Experimentally, PbSe (Fm-3m) has a volume of 28.45 Å³/atom (120 K, diffraction). We ran DFT (PBE) on rock-salt PbSe in Fm-3m and found that its V/N is 29.9 A^3/atom.
We ran DFT (PBEsol) on ZnB4Ge in #47 and found that its V/N is 9.5 A^3/atom.
When SiGe in #156 (+1.5% biaxial strain parallel to (0001)) is calculated with Tersoff (force field), the V/N is 21.8 A^3/atom.
We ran DFT (PBEsol) on NiMo3 in #221 and found that its V/N is 14.0 A^3/atom.
When PbMoCSn in P3m1 is calculated with DFT (PBE), the V/N is 21.4 A^3/atom.
We ran MACE-MPA-0 (machine-learned potential) on RuMnP2 in #187 (pressure: 3 GPa) and found that its V/N is 12.8 A^3/atom.
In experiments on NbN (Fm-3m), the volume is 10.50 Å³/atom (diffraction). We ran DFT (r2SCAN) on niobium mononitride in #109 and found that its V/N is 11.1 A^3/atom.
When InAlS3 in P63/mmc is calculated with revPBE+D3(BJ), the V/N is 20.0 A^3/atom.
We ran MACE-MPA-0 (machine-learned potential) on Na3MoF6 in Fm-3m (at 15 GPa) and found that its V/N is 12.6 A^3/atom.
We ran DFT (PBE) on BiPO2Se2 in Cmmm and found that its V/N is 19.6 A^3/atom.
Experiment gives Mn2CsP2 (I4/mmm) a volume of 23.87 Å³/atom (diffraction). We ran PET-OMat-S (machine-learned potential) on Mn2CsP2 in #139 and found that its V/N is 21.7 A^3/atom.
We ran PBE+D3(BJ) on CdI2-type hafnium diselenide and found that its V/N is 24.2 A^3/atom.